Calculated properties

Crystal & Symmetry & System & Functional & Average volume per atom [Å3/atom] & measured \\
\hline
lithium indium telluride & P-3m1 & at 4 GPa & PBE0+SOC & 24.6 & - \\
Cd2GeSiAs4 & I-4 & at 3 GPa & PET-OMAD-S (machine-learned potential) & 23.3 & - \\
MgScCu & I4mm & - & LDA & 17.7 & - \\
ScPtNiGa & P-6m2 & - & r²SCAN+SOC & 15.7 & - \\
L12 NbRu3 & Pm-3m & - & MACE-MPA-0 (machine-learned potential) & 15.1 & - \\
TiSi3C4 & P3m1 & - & GFN1-xTB (tight binding) & 11.3 & - \\
In4N3P & P3m1 & - & PBEsol & 17.6 & - \\
Sc2Zr3Zn2 & R3m & - & r2SCAN & 20.7 & - \\
Mg4PdAl & I422 & - & HSE06 & 19.7 & - \\
Ti3Pt & Pm-3n & -2% biaxial strain in the (111) plane & HSEsol+SOC & 15.1 & unstrained Ti3Pt (Pm-3n): volume = 15.91 Å³/atom (diffraction) \\
LiO8 & C2/m & - & r²SCAN+D3(BJ) & 9.8 & - \\
Ti2PtS3Se3 & P3m1 & - & r²SCAN+D3(BJ) & 20.6 & - \\
Hg3Zn3Se5Te & P3m1 & - & PET-OMAD-S (machine-learned potential) & 26.4 & - \\
ordered MgAs0.5P3.5 & P1 & biaxially strained by +1% in the (001) plane & HSE06 & 20.4 & - \\
SnZr3STe7 & P3m1 & - & rVV10 & 31.1 & - \\
Zr2Al & I4/mmm & - & EAM (force field) & 21.9 & - \\